Calculated properties

tetragonal LaNiAs2 [P4/nmm, #129] / HSE12 / electronic density of states near the Fermi level (within about 0.2 eV) 0.479 states/eV per atom
cubic ScRhNi4 [F-43m, #216], neutral scandium vacancy, supercell size: 24 atoms / SCAN+rVV10 / electronic density of states near the Fermi level (within about 0.4 eV) 1.149 states/eV per atom / electron spin polarization in an energy window around EF -59.13 % / net spin magnetisation per cell 12.38 μ_B / largest local magnetic moment (spin contribution) 0.714 μ_B
orthorhombic HfNbTi2O8 [Pmm2, #25], nitrogen-on-oxygen substitution (site 8 of 8), site fraction 1/16 / r2SCAN / electronic density of states near the Fermi level (within about 0.4 eV) 0.209 states/eV per atom
tetragonal AcOCl (actinium oxychloride) [P4/nmm, #129], (100) face, 6.3 Å thick film / optPBE-vdW / ionization energy 5.17 eV
rhombohedral Cd2Hg2STe3 [R3m, #160], arsenic-on-sulfur substitution, site fraction 1/4 / r2SCAN / a 4.537 Å / c 44.42 Å / mean dopant-site bond length (CN = 4) 2.599 Å / ΔV/V (per-atom volumes) 0.270 %
monoclinic PdAu2Zn6 [C2/m, #12] / r2SCAN / a 8.986 Å / cell parameter along the b axis 3.759 Å / c 8.366 Å / density 11.21 g cm⁻³ / avg. NN distance rNN 2.660 Å / β angle of the conventional unit cell 110.6 °
tetragonal Ca2BiF [P4/nmm, #129] / PBEsol / atomic volume 23.6 Å3/atom
β-magnesium molybdate, silicon-on-oxygen substitution (site 2 of 5), site fraction 1/32 / PBEsol / computed widest gap in the density of states around EF 1.359 eV / computed energy gap between occupied and unoccupied states 0.341 eV [experiment: MgMoO4 (C2/m): optical gap = 4.97 eV (the energy at which the edge's Urbach tails converge, from 100 to 500 K, by optical absorption, on a single crystal)]